First-principles data

r2SCAN gives BaGa2As2 in P2/m a cell volume per atom of 26 A^3/atom. In experiments on BaGa2As2 (P21/c), the volume is 25.62 Å³/atom (200 K, diffraction).